Q: What does hybrid DFT (HSE06) give for cubic NaF (space group Pm-3m)?
A: The calculated Eg^dir is 8.81 eV.
As measured, NaF (Fm-3m) has a band gap of 11.5 eV.

Q: What does hybrid DFT (HSE06) give for K2Ni3O4 (space group R-3m)?
A: The calculated Eg^dir is 3.75 eV.